Calculated properties

Compound & Space group & Case & measured & Theory & Remark & Result \\
\hline
orthorhombic Fe$_7$Co$_5$NiPt & Amm2, #38 & - & - & GGA-PBE & - & near-Fermi-level density of states (DOS, window half-width ≈ 0.4 eV) 0.845 states/eV per atom; spin polarization ratio near the Fermi energy -61.47 %; largest local magnetic moment (spin contribution) 2.867 Bohr magnetons \\
YMn₆Sn₂Ge₄ & No. 187 & - & - & TPSS & - & near-Fermi-level density of states (DOS, window half-width ≈ 0.4 eV) 0.505 states/eV per atom; spin polarization ratio near the Fermi energy -1.02 %; largest local magnetic moment (spin contribution) 2.173 Bohr magnetons; E$_{mix}$ (ref. YMn$_6$Sn$_6$ and YMn$_6$Ge$_6$, both P6/mmm) 68.87 meV atom⁻¹ \\
ε-tantalum mononitride & P$\bar{6}$2m, #189 & C$_{N}$, 1 of 18 replaced & - & GGA-PBE & doubtful: it includes the strain energy of another functional's geometry & substitution energy 1.37 eV \\
triclinic Mg$_2$ZnCdCl$_8$ & P$\bar{1}$, #2 & - & - & MACE-MPA-0+D3(BJ) (machine-learned potential) & - & volume 22.4 A^3/atom \\
α-cristobalite silicon dioxide & P4$_3$2$_1$2, #96 & neutral V$_{Si}$, 24-atom simulation cell & - & rSCAN & - & total spin moment m$_s$ of the cell 4 Bohr magnetons; largest local magnetic moment (spin contribution) 0.818 Bohr magnetons \\
hexagonal KMgAs & P6$_3$mc, #186 & - & - & GGA-PBEsol & - & lattice parameter a 4.470 Å; unit cell dimension c 11.23 Å \\
monoclinic Ti$_4$Ni$_4$PtGeSi$_2$ & Pm, #6 & - & - & GGA-PBE & - & formation energy per atom -0.70 eV/atom \\
orthorhombic ZrTi$_3$N$_4$Cl$_4$ & Cmm2, #35 & free-standing 2D crystal, 2-layer stack & - & PBE+D3(BJ) & doubtful & ionization energy 6.60 eV \\
IrWO5 & Amm2 & neutral Ir-on-W antisite, 28-atom cell & - & GGA-PBEsol & - & near-Fermi-level density of states (DOS, window half-width ≈ 0.4 eV) 0.311 states/eV per atom \\
ThSiO4 & I41/amd & (110) surface, 5.0 Å film & - & HSE & - & electron affinity 2.53 eV \\
orthorhombic Sb$_2$Se$_3$ (antimony triselenide) & Pnma, #62 & free-standing 2D crystal, 4-layer stack & bulk Sb2Se3 (orthorhombic, Pnma): smallest direct gap = 1.17 eV (298 K) & HSE & - & theoretical lowest direct bandgap 1.319 eV \\
orthorhombic Sr$_3$HfNb$_2$O$_9$ & Cmmm, #65 & - & - & GGA-PBEsol & - & volume 13.2 A^3/atom \\
monoclinic Ta$_2$W$_2$GeSi$_7$ & Cm, #8 & - & - & r²SCAN & - & near-Fermi-level density of states (DOS, window half-width ≈ 0.4 eV) 0.219 states/eV per atom \\
YSc2InN4 & R3m & neutral Y-on-Sc antisite (site 1 of 2), 32-atom cell, from the pure elements & - & DFT-LDA & doubtful: it includes the strain energy of another functional's geometry & formation energy E$_f$ 0.36 eV \\
scheelite-type PWO & I4$_1$/a, #88 & (001) slab, film thickness 6.0 Å & - & GGA-PBEsol & - & ionization energy 6.11 eV \\
B20 rhodium germanide & P2$_1$3, #198 & - & RhGe (Pnma): formation enthalpy = -113.8 kJ/mol (direct synthesis calorimetry) & PET-OMat-S (machine-learned potential) & - & formation energy per atom -0.50 eV/atom \\
beta-germanium(IV) nitride & P6$_3$/m, #176 & - & Ge3N4 (phase not stated): formation enthalpy = -61.9 kJ/mol, or -0.0917 eV/atom (298 K) & WC & doubtful: it includes the strain energy of another functional's geometry & formation energy per atom -0.19 eV/atom \\
TaMoN2 & P-3m1 & neutral Mo vacancy, 36-atom cell, from the pure elements & - & GGA-PBE & - & formation energy E$_f$ 0.90 eV \\
trigonal Nb$_2$S$_3$Se & P3m1, #156 & neutral S$_{Se}$ (site 1 of 2), 36-atom supercell, elemental reference states & - & PBE+D3(BJ) & - & formation energy E$_f$ -0.50 eV \\
pyrite iridium dioxide & - & (110) slab, film thickness 8.6 Å & - & vdW-DF2 & - & WF 5.20 eV \\
C & - & P substituting for C in a sheet, 1.39% P & - & rSCAN & doubtful & WF 4.29 eV \\
orthorhombic Ba$_2$TiSnO$_6$ & Amm2, #38 & Zr$_{Ti}$, 1 of 4 replaced & - & GGA-PBEsol & doubtful & substitution energy -0.97 eV \\
monoclinic Ga2S3 & Cc & (010) surface, 9.8 Å film & - & PBE+D3(BJ) & - & ionization energy 6.07 eV \\
hexagonal BaPtSb & P$\bar{6}$m2, #187 & - & - & GGA-PBEsol & doubtful & average v$_F$ 4.398 10⁵ m/s \\
Ga2Al2PSb3 & R3m & neutral P-on-Ga antisite (next to 3 P and 1 Sb), 32-atom cell & - & DFT-LDA & - & near-Fermi-level density of states (DOS, window half-width ≈ 0.4 eV) 0.082 states/eV per atom \\
SnSi2CGe2 & P3m1 & P substituting for C, 1 in 4 & - & BLYP+D3(BJ) & doubtful: it includes the strain energy of another functional's geometry & substitution energy -0.93 eV \\
orthorhombic Ti$_5$CN$_4$ & Immm, #71 & - & - & SevenNet-0 (machine-learned potential) & without LO-TO splitting & highest Γ-point phonon frequency 594 cm^-1 \\
monoclinic Nb$_2$FeNiS$_2$ & Pm, #6 & - & - & WC & doubtful: it includes the strain energy of another functional's geometry & formation energy per atom -0.51 eV/atom \\
orthorhombic Ni$_2$GeSi & Pmn2$_1$, #31 & (010) slab, film thickness 5.3 Å & - & DFT-LDA & doubtful & near-Fermi-level density of states (DOS, window half-width ≈ 0.2 eV) 0.682 states/eV per atom \\
cubic Ru$_3$Pd & Pm$\bar{3}$m, #221 & - & - & PET-OMAD-S (machine-learned potential) & - & v$_t$ (polycrystal) 3.670 km/s; Debye temperature Θ$_D$ from the average sound velocity 508.6 K \\
calcite CaCO3 & R-3c & neutral O vacancy, 40-atom cell & - & HSE06@PBE & - & theoretical largest E$_g$ near the Fermi energy 4.886 eV; theoretical E$_{gap}$ (HOMO-LUMO) 4.886 eV \\
rhombohedral GaAl$_3$O$_6$ & R3, #146 & Si$_{Al}$ (site 1 of 3), 16.7% Si-doped & - & GGA-PBE & - & lattice parameter a 4.900 Å; unit cell dimension c 13.32 Å; avg. dopant–NN distance (6 neighbors) 1.834 Å; ΔV/V (per-atom volumes) 1.731 % \\